Within PET-OMAD-S (machine-learned potential), rhombohedral Ti5Mo2C7 (space group #166) is found to have a shear modulus (Hill average) of 151.6 GPa, a Young's modulus (Hill average) of 384.5 GPa, an elastic constant C11 of 474.1 GPa, an elastic constant C12 of 157.5 GPa, an elastic constant C13 of 195.8 GPa and an elastic constant C33 of 443.9 GPa.
NaAgIn2Te4 (space group I-42m) was studied in DFT-PBEsol, where its shear modulus (Hill average) equals 8.59 GPa, its Young's modulus (Hill average) equals 23.77 GPa, its elastic constant C11 equals 39.74 GPa, its elastic constant C12 equals 30.49 GPa, its elastic constant C13 equals 29.33 GPa and its elastic constant C33 equals 46.61 GPa.
Within DFT-PBEsol, ScAl3Te6 (space group R3) is found to have a shear modulus (Hill average) of 21.17 GPa, a Young's modulus (Hill average) of 54.13 GPa, an energy of mixing from Sc2Te3 and Al2Te3 in the R-3 structure of 28.71 meV/atom, a Poisson's ratio (Hill average) of 0.278, a longitudinal speed of sound in a polycrystal of 3.544 km/s and a transverse speed of sound in a polycrystal of 1.964 km/s.
monoclinic CuAgSiSSe2 (space group #4) was studied in PET-OMAD-S (machine-learned potential), where its shear modulus (Hill average) equals 19.48 GPa, its Young's modulus (Hill average) equals 53.04 GPa, its highest zone-centre vibration of the computed cell equals 439.4 cm⁻¹, its energy of mixing from Cu2SiSSe2 and Ag2SiSSe2 in the Cmc21 structure equals 4.662 meV/atom, its Poisson's ratio (Hill average) equals 0.361 and its longitudinal speed of sound in a polycrystal equals 4.152 km/s.
orthorhombic CrMn5 (space group #38) was studied in MEAM (force field), where its shear modulus (Hill average) equals 35.70 GPa, its Young's modulus (Hill average) equals 98.86 GPa, its highest zone-centre vibration of the computed cell equals 231.2 cm⁻¹, its Poisson's ratio (Hill average) equals 0.385, its longitudinal speed of sound in a polycrystal equals 5.113 km/s and its transverse speed of sound in a polycrystal equals 2.215 km/s.
Within PET-OMat-S (machine-learned potential), orthorhombic La3LuCr4C2Si4 (space group #38) is found to have a shear modulus (Hill average) of 56.95 GPa, a Young's modulus (Hill average) of 138.2 GPa, a highest zone-centre vibration of the computed cell of 614.2 cm⁻¹, an energy of mixing from La2Cr2CSi2 and Lu2Cr2CSi2 in the I4/mmm structure of 14.85 meV/atom, a Poisson's ratio (Hill average) of 0.213 and a longitudinal speed of sound in a polycrystal of 5.027 km/s.
Ba2Cd2SeS3O16 (space group P1) was studied in MACE-MPA-0 (machine-learned potential), where its shear modulus (Hill average) equals 22.12 GPa, its Young's modulus (Hill average) equals 56.69 GPa, its highest zone-centre vibration of the computed cell equals 1075 cm⁻¹, its energy of mixing from BaCdS2O8 and BaCdSe2O8 in the R-3 structure equals 1.500 meV/atom, its Poisson's ratio (Hill average) equals 0.281 and its longitudinal speed of sound in a polycrystal equals 4.054 km/s.
trigonal Sr3TiAl2O9 (space group #164) was studied in MACE-MPA-0 (machine-learned potential), where its shear modulus (Hill average) equals 76.93 GPa, its Young's modulus (Hill average) equals 198.4 GPa, its elastic constant C11 equals 259.9 GPa, its elastic constant C12 equals 107.0 GPa, its elastic constant C13 equals 106.8 GPa and its elastic constant C33 equals 254.7 GPa.
tetragonal V4Pd5 (space group #139) was studied in MACE-MPA-0 (machine-learned potential), where its shear modulus (Hill average) equals 59.77 GPa, its Young's modulus (Hill average) equals 159.2 GPa, its elastic constant C11 equals 246.3 GPa, its elastic constant C12 equals 104.2 GPa, its elastic constant C13 equals 137.6 GPa and its elastic constant C33 equals 176.8 GPa.
Within PET-OMat-S (machine-learned potential), orthorhombic Sc3CAs (space group #63) is found to have a shear modulus (Hill average) of 58.39 GPa, a Young's modulus (Hill average) of 146.0 GPa, a Poisson's ratio (Hill average) of 0.250, a longitudinal speed of sound in a polycrystal of 6.435 km/s, a transverse speed of sound in a polycrystal of 3.715 km/s and an elastic Debye temperature of 473.8 K.
antiperovskite Sr3NBi was studied in DFT (LDA), where its shear modulus (Hill average) equals 43.65 GPa, its Young's modulus (Hill average) equals 103.1 GPa, its elastic constant C11 equals 115.1 GPa, its elastic constant C12 equals 23.38 GPa, its elastic constant C44 equals 42.24 GPa and its Poisson's ratio (Hill average) equals 0.181.
orthorhombic ScRu2CP (space group #63) was studied in PET-OMat-S (machine-learned potential), where its shear modulus (Hill average) equals 58.89 GPa, its Young's modulus (Hill average) equals 159.8 GPa, its highest zone-centre vibration of the computed cell equals 922.1 cm⁻¹, its Poisson's ratio (Hill average) equals 0.357, its longitudinal speed of sound in a polycrystal equals 6.178 km/s and its transverse speed of sound in a polycrystal equals 2.915 km/s.
Within Stillinger-Weber (force field), triclinic Cd5HgS2Se4 (space group #1) is found to have a shear modulus (Hill average) of 31.64 GPa, a Young's modulus (Hill average) of 79.93 GPa, a highest zone-centre vibration of the computed cell of 353.9 cm⁻¹, an energy of mixing from Cd3SSe2 and Hg3SSe2 in the Cc structure of -0.939 meV/atom, a Poisson's ratio (Hill average) of 0.263 and a longitudinal speed of sound in a polycrystal of 4.082 km/s.
Within MACE-MPA-0 (machine-learned potential), Mg2SeTe (space group R-3m) is found to have a shear modulus (Hill average) of 30.92 GPa, a Young's modulus (Hill average) of 77.52 GPa, an elastic constant C11 of 91.92 GPa, an elastic constant C12 of 31.44 GPa, an elastic constant C13 of 31.56 GPa and an elastic constant C33 of 99.15 GPa.
hexagonal TiCu2 (space group #191) was studied in EAM (force field), where its shear modulus (Hill average) equals 43.31 GPa, its Young's modulus (Hill average) equals 114.0 GPa, its elastic constant C11 equals 190.6 GPa, its elastic constant C12 equals 78.90 GPa, its elastic constant C13 equals 48.03 GPa and its elastic constant C33 equals 200.4 GPa.
TlAsTe2 (space group R-3m) was studied in SevenNet-l3i5 (machine-learned potential), where its shear modulus (Hill average) equals 12.49 GPa, its Young's modulus (Hill average) equals 32.81 GPa, its elastic constant C11 equals 50.87 GPa, its elastic constant C12 equals 17.33 GPa, its elastic constant C13 equals 24.27 GPa and its elastic constant C33 equals 33.54 GPa.
tetragonal WPtCu (space group #129) was studied in PET-OMat-S (machine-learned potential), where its shear modulus (Hill average) equals 85.53 GPa, its Young's modulus (Hill average) equals 226.7 GPa, its elastic constant C11 equals 397.5 GPa, its elastic constant C12 equals 126.8 GPa, its elastic constant C13 equals 159.8 GPa and its elastic constant C33 equals 273.9 GPa.
monoclinic ordered Cd0.8Hg0.2S0.4Te0.4Se0.2 (space group #8) was studied in PET-OMAD-S (machine-learned potential), where its shear modulus (Hill average) equals 14.30 GPa, its Young's modulus (Hill average) equals 39.07 GPa, its highest zone-centre vibration of the computed cell equals 281.9 cm⁻¹, its energy of mixing from Cd4HgS2Se3 and Cd4HgS2Te3 in the Cm structure equals 0.018 meV/atom, its Poisson's ratio (Hill average) equals 0.366 and its longitudinal speed of sound in a polycrystal equals 3.356 km/s.
Within DFT-PBEsol, orthorhombic PtSnS (space group #29) is found to have a shear modulus (Hill average) of 66.93 GPa, a Young's modulus (Hill average) of 172.0 GPa, a Poisson's ratio (Hill average) of 0.285, a longitudinal speed of sound in a polycrystal of 4.705 km/s and a transverse speed of sound in a polycrystal of 2.579 km/s.
Within MACE-MPA-0 (machine-learned potential), monoclinic Ru2PN3 (space group #6) is found to have a shear modulus (Hill average) of 33.28 GPa, a Young's modulus (Hill average) of 91.70 GPa, a highest zone-centre vibration of the computed cell of 839.6 cm⁻¹, an energy of mixing from RuN2 and RuP2 in the Pnnm structure of 119.7 meV/atom, a Poisson's ratio (Hill average) of 0.378 and a longitudinal speed of sound in a polycrystal of 4.888 km/s.
tetragonal K2YScTe8 (space group #89) was studied in DFT-r2SCAN, where its shear modulus (Hill average) equals 17.95 GPa, its Young's modulus (Hill average) equals 44.85 GPa, its energy of mixing from KScTe4 and KYTe4 in the P4/nbm structure equals 1.392 meV/atom, its Poisson's ratio (Hill average) equals 0.249, its longitudinal speed of sound in a polycrystal equals 3.250 km/s and its transverse speed of sound in a polycrystal equals 1.877 km/s.
tetragonal Mo4Cr3 (space group #139) was studied in PET-OMat-S (machine-learned potential), where its shear modulus (Hill average) equals 96.98 GPa, its Young's modulus (Hill average) equals 255.7 GPa, its elastic constant C11 equals 409.1 GPa, its elastic constant C12 equals 137.2 GPa, its elastic constant C13 equals 150.4 GPa and its elastic constant C33 equals 413.3 GPa.
Within PET-OMAD-S (machine-learned potential), hexagonal Sc2CuAg3Al6 (space group #187) is found to have a shear modulus (Hill average) of 54.56 GPa, a Young's modulus (Hill average) of 138.0 GPa, a highest zone-centre vibration of the computed cell of 476.0 cm⁻¹, a Poisson's ratio (Hill average) of 0.265, a longitudinal speed of sound in a polycrystal of 5.740 km/s and a transverse speed of sound in a polycrystal of 3.245 km/s.
tetragonal ordered ZnS0.4Te0.6 (space group #119) was studied in Stillinger-Weber (force field), where its shear modulus (Hill average) equals 25.42 GPa, its Young's modulus (Hill average) equals 68.72 GPa, its elastic constant C11 equals 143.8 GPa, its elastic constant C12 equals 53.08 GPa, its elastic constant C13 equals 57.91 GPa and its elastic constant C33 equals 87.78 GPa.
trigonal silver gallium sulfide (AgGaS2) (space group #156) was studied in PET-OMAD-S (machine-learned potential), where its shear modulus (Hill average) equals 12.79 GPa, its Young's modulus (Hill average) equals 36.44 GPa, its elastic constant C11 equals 100.0 GPa, its elastic constant C12 equals 67.42 GPa, its elastic constant C13 equals 57.29 GPa and its elastic constant C33 equals 181.7 GPa. In the lab, AgGaS2 (I-42d) shows a shear modulus of 19 GPa and a Young's modulus of 52 GPa.
Within MACE-MPA-0+D3(BJ) (machine-learned potential), monoclinic ordered In0.75Ga0.25Te0.625Se0.125S0.25 (space group #8) is found to have a shear modulus (Hill average) of 12.02 GPa, a Young's modulus (Hill average) of 30.77 GPa, a highest zone-centre vibration of the computed cell of 252.7 cm⁻¹, an energy of mixing from In3GaSe3S and In3GaTe3S in the R3m structure of 10.59 meV/atom and a Poisson's ratio (Hill average) of 0.280.
Within DFT-PBEsol, tetragonal CaIn2Ir4Ge4 (space group #121) is found to have a shear modulus (Hill average) of 80.26 GPa, a Young's modulus (Hill average) of 204.1 GPa, an elastic constant C11 of 263.2 GPa, an elastic constant C12 of 60.56 GPa, an elastic constant C13 of 114.3 GPa and an elastic constant C33 of 238.0 GPa.
monoclinic strontium tellurate (SrTeO4) (space group #15) was studied in DFT-PBEsol, where its shear modulus (Hill average) equals 43.17 GPa, its Young's modulus (Hill average) equals 108.2 GPa, its Poisson's ratio (Hill average) equals 0.253, its longitudinal speed of sound in a polycrystal equals 4.903 km/s and its transverse speed of sound in a polycrystal equals 2.821 km/s.
tetragonal silver aluminum telluride (AgAlTe2) (space group #115) was studied in DFT-r2SCAN, where its shear modulus (Hill average) equals 16.95 GPa, its Young's modulus (Hill average) equals 45.48 GPa, its elastic constant C11 equals 78.50 GPa, its elastic constant C12 equals 25.24 GPa, its elastic constant C13 equals 39.79 GPa and its elastic constant C33 equals 65.21 GPa.
hexagonal YGa2 (space group #191) was studied in SevenNet-0 (machine-learned potential), where its shear modulus (Hill average) equals 21.08 GPa, its Young's modulus (Hill average) equals 57.90 GPa, its elastic constant C11 equals 128.8 GPa, its elastic constant C12 equals 84.49 GPa, its elastic constant C13 equals 52.02 GPa and its elastic constant C33 equals 84.73 GPa.
orthorhombic FePd6Cu2 (space group #69) was studied in MACE-MPA-0 (machine-learned potential), where its shear modulus (Hill average) equals 55.57 GPa, its Young's modulus (Hill average) equals 148.9 GPa, its Poisson's ratio (Hill average) equals 0.340, its longitudinal speed of sound in a polycrystal equals 4.665 km/s, its transverse speed of sound in a polycrystal equals 2.297 km/s and its elastic Debye temperature equals 315.7 K.
Within PET-OMat-S+D3(BJ) (machine-learned potential), wurtzite indium phosphide (space group #186) is found to have a shear modulus (Hill average) of 31.13 GPa, a Young's modulus (Hill average) of 80.28 GPa, an elastic constant C11 of 107.6 GPa, an elastic constant C12 of 48.21 GPa, an elastic constant C13 of 32.87 GPa and an elastic constant C33 of 129.1 GPa. When InP (F-43m) is measured, the shear modulus is 34.3 GPa (isotropic average of measured elastic constants) and the Young's modulus is 95 GPa (polycrystal).